Computed values

When a F-for-O substitution (F_O) (5-fold site) in trigonal Cr1 Li1 O4 Rb1 (P31c) (4.17% F) is calculated with HSE06 hybrid DFT (remark: doubtful), the calculated max. energy gap near EF is 2.566 eV.
When KNiAu3C6N6 (P312) is calculated with DD-r²SCANH, the calculated max. energy gap near EF is 3.881 eV, the calculated energy gap between occupied and unoccupied states is 3.881 eV and the maximum spin magnetic moment on a single atom is 1.762 Bohr magnetons.
When rhombohedral Al4 As7 Ga4 P1 (R3) is calculated with QSGW, the calculated max. energy gap near EF is 0.659 eV and the calculated energy gap between occupied and unoccupied states is 0.659 eV.
We ran OFR2 on Te substituting for Cl in KO2Cl (Cmcm) (1 in 8) (remark: doubtful) and found that its calculated max. energy gap near EF is 1.443 eV.
As measured, undoped MgSiO3 (enstatite, Pbca) has a band gap of 8.8 eV (300 K, normal-incidence specular reflectance). We ran r2SCAN meta-GGA on a Pb-for-Si substitution (Pb_Si) in HP-clinoenstatite magnesium metasilicate (1 in 8) (remark: doubtful) and found that its calculated max. energy gap near EF is 2.842 eV.
We ran HSE12 on a neutral vacant Se site (Va_Se) (site 1 of 3) in rhombohedral Cd5 S4 Se3 Zn2 (R3m) (42-atom cell) and found that its calculated max. energy gap near EF is 1.732 eV and its calculated energy gap between occupied and unoccupied states is 1.732 eV.
Measurements on undoped ZnO (zinc blende, F-43m) find a band gap of 3.27 eV. We ran HSE06 hybrid DFT on Br substituting for O in ZnO (F-43m) (1 in 16) and found that its calculated max. energy gap near EF is 2.098 eV and its calculated energy gap between occupied and unoccupied states is 0.000 eV.
When a neutral Cu interstitial (Cuᵢ) in rhombohedral Al1 N8 Sc1 Y6 (R-3m) (48-atom cell) is calculated with MS-PBEl, the calculated max. energy gap near EF is 0.507 eV and the calculated energy gap between occupied and unoccupied states is 0.000 eV.
In experiments on SrSnO3 (Pnma), the optical gap is 3.88 eV (298 K, direct allowed transition, undoped, UV-visible absorption). We ran HSE06 hybrid DFT on a Ba-for-Sr substitution (Ba_Sr) in orthorhombic strontium stannate (Imma) (25% Ba) and found that its calculated max. energy gap near EF is 3.185 eV and its calculated energy gap between occupied and unoccupied states is 3.185 eV.
We ran vdW-DF-cx on a neutral Li interstitial (Liᵢ) in monoclinic Li3 Ni2 O6 Sb1 (C2/m) (36-atom cell) and found that its calculated max. energy gap near EF is 0.860 eV and its calculated energy gap between occupied and unoccupied states is 0.000 eV.
We ran HISS on a Fe-for-Ga substitution (Fe_Ga) (4-fold site) in monoclinic Al4 Ga2 N3 P3 (Cm) (1 in 4) and found that its calculated max. energy gap near EF is 1.142 eV, its calculated energy gap between occupied and unoccupied states is 1.142 eV, its net spin magnetisation per cell is 5 Bohr magnetons and its maximum spin magnetic moment on a single atom is 3.825 Bohr magnetons.
When a 2D sheet of Hf3 S4 Se2 is calculated with GGA-PBEsol, the calculated max. energy gap near EF is 0.812 eV and the calculated energy gap between occupied and unoccupied states is 0.812 eV.
Measurements on Ba2 Bi1 O6 Ta1 (R-3) find a band gap of 3.2 eV (film, 40 nm, optical absorption). When rhombohedral Ba2 Bi1 O6 Ta1 (R-3) is calculated with r²SCAN+D3(BJ), the calculated max. energy gap near EF is 2.886 eV and the calculated energy gap between occupied and unoccupied states is 2.886 eV.
When an In-for-Ga substitution (In_Ga) (site 2 of 2) in trigonal Al3 Ga2 N8 Sc3 (P3m1) (1 in 6) is calculated with HSE06 hybrid DFT, the calculated max. energy gap near EF is 3.537 eV and the calculated energy gap between occupied and unoccupied states is 3.537 eV.
We ran MVS on monoclinic Pt2 S3 Se3 Ti1 (Cm) and found that its calculated max. energy gap near EF is 0.796 eV and its calculated energy gap between occupied and unoccupied states is 0.796 eV.
We ran HSE06 hybrid DFT on an In-for-Zn substitution (In_Zn) (site 3 of 3) in trigonal Cd4 Mg1 S8 Zn3 (P3m1) (16.7% In) (remark: doubtful: the moment doesn't fit the electron count, so bands are partly filled on this k-mesh) and found that its calculated max. energy gap near EF is 0.833 eV, its calculated energy gap between occupied and unoccupied states is 0.000 eV, its net spin magnetisation per cell is 0.778 Bohr magnetons and its maximum spin magnetic moment on a single atom is 0.240 Bohr magnetons.
We ran GGA-PBEsol on a neutral H interstitial (Hᵢ) in monoclinic ordered CdSe₀.₇₅Te₀.₂₅ (Pm) (32-atom cell) and found that its calculated max. energy gap near EF is 0.360 eV and its calculated energy gap between occupied and unoccupied states is 0.000 eV.
We ran HSE06 hybrid DFT on O substituting for S in a sheet of Mo2SSe2Te (1 in 6) and found that its calculated max. energy gap near EF is 1.822 eV and its calculated energy gap between occupied and unoccupied states is 1.822 eV.
When a neutral S antisite on the Pb site (S_Pb) (site 2 of 3) in triclinic Pb3 S1 Se3 Sn1 (P1) (32-atom cell) is calculated with HSE06 hybrid DFT (remark: doubtful: the cells may differ in a second way, such as a distortion that only some of them made, so their differences needn't come from the stated change), the calculated max. energy gap near EF is 0.714 eV and the calculated energy gap between occupied and unoccupied states is 0.714 eV.
When a neutral O interstitial (Oᵢ) in trigonal Hf2 Pt2 S3 Se5 (P3m1) (48-atom cell) is calculated with HSE06+D3(BJ), the calculated max. energy gap near EF is 0.909 eV and the calculated energy gap between occupied and unoccupied states is 0.909 eV.
When a Sb-for-Te substitution (Sb_Te) in orthorhombic Hg1 Mg1 Se1 Te1 (Pmm2) (1 in 8) is calculated with HSE06 hybrid DFT, the calculated max. energy gap near EF is 0.902 eV and the calculated energy gap between occupied and unoccupied states is 0.000 eV.
Experimentally, undoped LiO (P63/mmc) has an optical gap of 3.0 eV (powder, 295 K, UV/Vis diffuse reflectance). When a Hf-for-Li substitution (Hf_Li) (site 2 of 2) in hexagonal lithium peroxide (1 in 16) is calculated with CAM-B3LYP (remark: doubtful), the calculated max. energy gap near EF is 4.810 eV.
We ran TASK on a Sn-for-Ge substitution (Sn_Ge) in tetragonal zirconium germanate (I4₁/a) (1 in 4) and found that its calculated max. energy gap near EF is 5.282 eV and its calculated energy gap between occupied and unoccupied states is 5.282 eV.
We ran r²SCAN0 on a K-for-Cs substitution (K_Cs) in trigonal Br6 Cs1 Mn1 Y1 (P312) (1 in 6) and found that its calculated max. energy gap near EF is 5.966 eV, its calculated energy gap between occupied and unoccupied states is 5.966 eV, its net spin magnetisation per cell is 30 Bohr magnetons and its maximum spin magnetic moment on a single atom is 4.610 Bohr magnetons.